Calculated properties

AlB2-type scandium diboride, under 5 GPa pressure
functional: DFT (PBEsol)
density of states within about 0.2 eV of the Fermi level: 0.302 states/eV per atom
mean Fermi velocity: 6.145 10⁵ m/s
shear modulus (Hill average): 213.8 GPa
Young's modulus (Hill average): 484.2 GPa
elastic constant C11: 544.8 GPa
elastic constant C12: 60.13 GPa
expt.: ScB2 (P6/mmm) at ambient pressure: Young's modulus = 480 GPa (experiment quoted from Levchenko et al.)